Mo15 Ta1 [Pm-3m, No. 221] | DFT-r2SCAN | longitudinal sound velocity vl (polycrystalline): 6.415 km s⁻¹ | polycrystalline transverse sound velocity: 3.445 km s⁻¹ | θD from the mean sound velocity: 456.8 K
Bi1 O1 Sc3 [Pm-3m, No. 221] | MACE-MPA-0 (machine-learned potential) (remark: doubtful: the cell is unstable against strain in DFT) | longitudinal sound velocity vl (polycrystalline): 4.718 km s⁻¹ | polycrystalline transverse sound velocity: 2.385 km s⁻¹ | θD from the mean sound velocity: 301.3 K
Rb2SeI6 [Fm-3m] | vdW-DF-C09 | longitudinal sound velocity vl (polycrystalline): 2.593 km s⁻¹ | polycrystalline transverse sound velocity: 1.364 km s⁻¹ | θD from the mean sound velocity: 133.6 K
Mo1 Ta2 Ti1 [Fm-3m, No. 225] | DFT-PBEsol | longitudinal sound velocity vl (polycrystalline): 4.733 km s⁻¹ | polycrystalline transverse sound velocity: 2.217 km s⁻¹ | θD from the mean sound velocity: 291.8 K
AgSbTe2 [R-3m] | DFT-PBEsol | longitudinal sound velocity vl (polycrystalline): 3.469 km s⁻¹ | polycrystalline transverse sound velocity: 1.692 km s⁻¹ | θD from the mean sound velocity: 188.8 K [observed: AgSbTe2 (alloy, Fm-3m): longitudinal speed of sound 2.758 km/s (97% dense, ultrasonic pulse-echo), transverse speed of sound 1.629 km/s (97% dense, ultrasonic pulse-echo)]
Ag1 Ta1 W2 [Fm-3m, No. 225] | EAM (force field) (remark: doubtful: the cell is unstable against strain in DFT) | longitudinal sound velocity vl (polycrystalline): 4.859 km s⁻¹ | polycrystalline transverse sound velocity: 2.432 km s⁻¹ | θD from the mean sound velocity: 316.5 K
As1 Cu3 Se4 [P-43m, No. 215] | PET-OMat-S (machine-learned potential) | longitudinal sound velocity vl (polycrystalline): 3.968 km s⁻¹ | polycrystalline transverse sound velocity: 1.731 km s⁻¹ | θD from the mean sound velocity: 207.3 K [observed: As1 Cu3 Se4 (I-42m): longitudinal speed of sound 3.5 km/s (298 K, ultrasound), transverse speed of sound 2.1 km/s (298 K, ultrasound); As1 Cu3 Se4 (sphalerite, F-43m): Debye temperature 169 K]
ordered TlCd0.5Zn0.5F3 [Fm-3m, No. 225] | PET-MAD-S 1.6 (machine-learned potential) | longitudinal sound velocity vl (polycrystalline): 3.803 km s⁻¹ | polycrystalline transverse sound velocity: 1.789 km s⁻¹ | θD from the mean sound velocity: 240.9 K